Calculated properties

| Formula | Symmetry | Case | Theory | Remark | Magnetic moment [μB/atom] | measured |
|---|---|---|---|---|---|---|
| L11 CuNi | - | (10-10) surface plane, t_film = 4.3 Å | DFT-PBEsol | - | 0.22 | - |
| CrV2Cs3F12 | Amm2, no. 38 | - | DFT-PBE | - | 0.39 | - |
| Al2CoMn | P4/mmm, no. 123 | (1 1 0) surface plane, t_film = 7.9 Å | DFT-PBE | - | 0.73 | - |
| AlFeP2S6 | - | sheet | DFT-PBEsol | - | 0.30 | - |
| VHfO4 | Cmmm, no. 65 | (0 1 0) surface plane, t_film = 13.2 Å | HSEsol | - | 0.17 | - |
| Cr3NbTa2N6 | P31m, no. 157 | - | DFT-r2SCAN | - | 0.39 | - |
| FeCoNa2F6 | C2/m, no. 12 | - | DFT-PBE | - | 0.70 | - |
| NiAs-type chromium monotelluride | - | (10-10) surface plane, t_film = 14.0 Å | DFT (LDA) | - | 1.78 | - |
| NiCoFe | P3m1, no. 156 | (11-20) surface plane, t_film = 6.1 Å | DFT-PBE | - | 1.74 | - |
| PdNi | R-3m, no. 166 | - | DFT (LDA) | - | 0.53 | - |
| CrAgSeTe | R3m, no. 160 | (11-20) surface plane, t_film = 3.8 Å | DFT-PBEsol | - | 0.75 | - |
| GaAl2PtEu | Fmm2, no. 42 | - | DFT-PBEsol | - | 1.36 | - |
| Fe5Co4Ni | P4/mmm | - | DFT-r2SCAN | - | 2.29 | Fe5Co4Ni (alloy, Im-3m): saturation moment per atom = 2.126 μB (300 K, VSM saturation at room temperature) |
| NiMo | - | (001) film, ~11 Å thick ({001} of the parent tetragonal lattice), outermost Mo replaced by W | DFT-PBE | - | 0.17 | - |
| Co (cobalt) | Fm-3m, no. 225 | (0 0 1) surface plane, t_film = 8.8 Å | revPBE | - | 1.75 | - |
| FeCo4Pd | Cm | - | DFT-r2SCAN | - | 1.70 | - |
| MnGa | P213 | (001) surface, 4.7 Å film | DFT-PBEsol | - | 1.25 | - |
| Co2Pd | Immm | (100) surface, 6.5 Å film | DFT-PBEsol | - | 1.37 | - |
| Fe4Re4Hf2CdMg | P1, no. 1 | - | DFT-r2SCAN | - | 0.62 | - |
| W4CrMoN6 | P1 | - | DFT-PBEsol | - | 0.17 | - |
| VWO4 | Cmmm, no. 65 | (1 0 0) surface plane, t_film = 6.6 Å | DFT-r2SCAN | not the ground state | 0.23 | - |
| SnNiBr6 | R3, no. 146 | - | PW91 | - | 0.25 | - |
| MnCs2H6 | Fm-3m, no. 225 | - | revPBE | - | 0.33 | - |
| awaruite (Ni3Fe) | - | (1 1 1) surface plane, t_film = 6.0 Å | DFT-PBEsol | - | 1.22 | - |
| CoMnSi | Pnma, no. 62 | (1 0 0) surface plane, t_film = 5.6 Å | DFT-PBEsol | - | 1.34 | - |
| VSe2 | P-3m1 | sheet, 1 layer | DFT (LDA) | - | 0.00 | - |
| V2PAsS6 | Cm, no. 8 | sheet, layer number N = 1 | DFT (LDA) | - | 0.40 | - |
| CoFeO2 | P4/mmm, no. 123 | (1 1 0) surface plane, t_film = 8.5 Å | DFT-PBEsol | not the ground state | 1.74 | - |
| hexagonal GdH3O3 | - | (0001) surface plane, t_film = 3.6 Å | DFT-PBE | - | 1.00 | - |
| FeNi | - | (110) film, ~9 Å slab cut parallel to {100} of the cubic parent structure, with Cu occupying the outermost Fe sites | DFT-PBE | - | 1.11 | - |
| RuMnAs | P-62m, no. 189 | - | DFT (LDA) | - | 1.30 | saturation moment per atom = 1.3 μB (Fe2P type) |
| FeSn2 (iron distannide) | I4/mcm, no. 140 | (1 0 1) surface plane, t_film = 6.1 Å | DFT-PBEsol | not the ground state | 0.63 | - |